Formula, Space group, Case, Theory, Remark, Mean atomic volume [Å³ per atom], experimental value
AgHS, No. 39, -, rVV10, -, 18.8, -
GaNa4ICl4, No. 12, -, r2SCAN+rVV10, -, 24.9, -
ReAlGe, P4/nmm, -, PET-OMAD-S (machine-learned potential), -, 14.3, -
TaNb2Ru2N5, P3m1, -, optB88-vdW, -, 10.8, -
Al2CS, No. 115, at 4.5 GPa, PET-OMat-S (machine-learned potential), -, 14.9, -
Bi2Se3, P-3m1, -, rVV10, -, 30.7, Bi2Se3 (R-3m): volume = 28.38 Å³/atom (diffraction)
HfSnSi2O7, No. 5, -, optPBE-vdW, -, 13.0, -
RbNa2P, Fm-3m, -, PBEsol, -, 24.5, -
magnesium aluminate spinel, No. 227, "(111) biaxial strain, ε = -1.6%", rigid-ion Morse (force field), -, 9.2, unstrained MgAl2O4 (Fd-3m): volume = 9.45 Å³/atom (diffraction)
MgNaAsO4, No. 82, -, LDA, -, 14.6, -
TlIrZrMg, No. 216, -, PET-MAD-S 1.6 (machine-learned potential), -, 18.6, -
rock-salt TiC, Fm-3m, +1% uniaxial strain along [110], LDA, -, 9.7, unstrained TiC (Fm-3m): volume = 10.13 Å³/atom (diffraction)
PdRb2F5, No. 123, "(100) biaxial strain, ε = -1.2%", HSE06, -, 19.8, -
Hg3CdTe4, No. 160, at 0.5 GPa, r2SCAN+D3(BJ)-ATM, -, 34.5, -
HfCuAl, P4/nmm, -, HSE06, -, 16.9, -
CuFr2F5, No. 123, -, HSE06, -, 23.0, -
K4IClBr2, No. 82, -, WC, -, 49.6, -
NiBaSi, No. 129, -, PBEsol, -, 25.8, -
NbHfTi2C4, No. 99, -, r2SCAN, -, 11.1, -
Ti2HfGeO8, No. 44, -, r2SCAN, -, 10.7, -
Ruddlesden-Popper strontium orthotitanate, -, -, rigid-ion Morse (force field), -, 13.8, volume = 13.58 Å³/atom (diffraction)
delafossite AgAlO2, R-3m, -, SCAN+rVV10, -, 10.9, AgAlO2 (P63/mmc): volume = 11.09 Å³/atom (diffraction)
BiInSb2Te6, Imm2, -, r2SCAN, -, 32.4, -
gallium nitride, No. 136, -, r2SCAN, -, 12.0, GaN (P63mc): volume = 11.52 Å³/atom (diffraction)
TaZr2HfN4, No. 156, -, LDA, -, 11.0, -
Hg2SSe, No. 115, -, PBEsol, -, 27.1, -
Cd6S5Se, No. 160, -, r2SCAN, -, 25.9, -
WC-type zirconium monotelluride, -, "(10-10) biaxial strain, ε = +0.8%", rSCAN, -, 24.4, unstrained ZrTe (P-6m2): volume = 23.63 Å³/atom (diffraction)
ZnSrMgN2, No. 107, -, LDA, -, 15.4, -
FeIr7, Fm-3m, at 5 GPa, r2SCAN, not the ground state, 13.9, -
V5Ge, No. 65, at 15 GPa, PBEsol, -, 12.2, -
InZn6Mg, No. 187, -, LDA, -, 15.7, -